Computed values

- Na₂O₂ (disodium peroxide) in P6̄2m: rev-vdW-DF2 lattice parameter a 6.216 Å, c-axis lattice parameter 4.467 Å; vs experimental value: a = 6.22, c = 4.47 Å (diffraction)
- B11 TiAu: r2SCAN meta-GGA mean atomic volume 16.9 Å3/atom; vs experimental value: TiAu (Pm-3m): volume 17.23 Å³/atom (diffraction)
- chalcopyrite ZnSiP2 in I-42d, on the r2SCAN structure: r²SCAN with independent particles and HSE06's gap (remark: at long wavelengths) RI 3.01, n_max − n_min 0.0107; vs experimental value: refractive index 3.06 (at 900 nm, in the basal plane, 300 K), size of the birefringence 0.0065 (at 2066 nm, 77 K)
- brownmillerite-type dicalcium ferrite: HSE06+D3 heat of formation -2.44 eV/atom; vs experimental value: formation enthalpy -2133.8 kJ/mol (298 K)
- AlSb (aluminium antimonide) in F4̄3m: r²SCAN+D4 bulk modulus K 57 GPa; vs experimental value: bulk modulus 57.3 GPa (4-coordinated)
- orthorhombic OsB2 in Pmmn: DFT (PBEsol) stiffness matrix element C33 803 GPa, stiffness matrix element C44 206 GPa, stiffness matrix element C66 199 GPa
- sillenite-type Bi₁₂GeO₂₀, based on the r2SCAN crystal structure: DFT (PBEsol) (remark: on the structure from r²SCAN, of the electrons alone, at long wavelengths) RI 2.51, n_max − n_min 0.000; vs experimental value: refractive index 2.55 (body-centred cubic, at 510 nm, 298 K)
- Ni3Sn-type Sc₃In: PBE0 net magnetization 0.38 μ_B/atom; vs experimental value: saturation moment per atom 0.045 μB (hexagonal)
- B2 ruthenium monoaluminide in Pm3̄m: HSE06 hybrid DFT mean atomic volume 13.1 Å3/atom; vs experimental value: volume 13.39 Å³/atom (diffraction)
- antifluorite dilithium selenide: LAK heat of formation -1.38 eV/atom; vs experimental value: formation enthalpy -401.8 kJ/mol
- 8H hexagonal perovskite LiBa₄Ta₃O₁₂: r2SCAN meta-GGA mean atomic volume 13.9 Å3/atom; vs experimental value: volume 13.91 Å³/atom (diffraction)
- gamma-titanium monoaluminide: optB86b-vdW heat of formation -0.41 eV/atom; vs experimental value: formation enthalpy -72.7 kJ/mol
- cubic scandium sesquioxide in Ia3̄: r²SCANh mean atomic volume 11.8 Å3/atom; vs experimental value: volume 11.96 Å³/atom (diffraction)
- vacancy-ordered double perovskite Rb2SnBr6 in Fm-3m, on the r2SCAN+rVV10 structure: HLE17 theoretical Eg 1.58 eV
- TlAsSe2 in P21/c: r2SCAN meta-GGA mean atomic volume 29.0 Å3/atom; vs experimental value: volume 27.29 Å³/atom (293 K, diffraction)
- orthorhombic aluminium tungstate: r2SCAN meta-GGA bulk modulus K 54 GPa
- Tm₂CdS₄ thiospinel, based on the r2SCAN crystal structure: LAK (remark: 4f levels left out) theoretical Eg 1.98 eV; vs experimental value: band gap 2.4 eV (spinel)
- monoclinic chromous sulfide: r²SCAN0 lattice parameter a 3.914 Å, unit-cell parameter b 5.942 Å, c-axis lattice parameter 6.219 Å, unit-cell angle β 103.41 deg
- CuMnO₂ in C2/m: r²SCAN+D4 (remark: in its own antiferromagnetic order) net magnetization 0.00 μ_B/atom
- Cr7C3 in Pnma: MS2 mean atomic volume 9.2 Å3/atom; vs experimental value: volume 9.63 Å³/atom (diffraction)
- antifluorite Mg2Ge in Fm-3m: PBE0 Debye temperature (ΘD) 463 K; vs experimental value: Debye temperature 492 K (single crystal, from elastic constants)
- ZrSeS in P3m1: vdW-DF3-opt2 heat of formation -1.50 eV/atom
- orthoferrite YFO, based on the r2SCAN crystal structure: HSE06 hybrid DFT (remark: on the structure from r²SCAN) high-frequency dielectric constant ε∞ 4.96
- AlB2-type hafnium diboride: r2SCAN meta-GGA mean atomic volume 9.9 Å3/atom; vs experimental value: volume 9.90 Å³/atom (diffraction)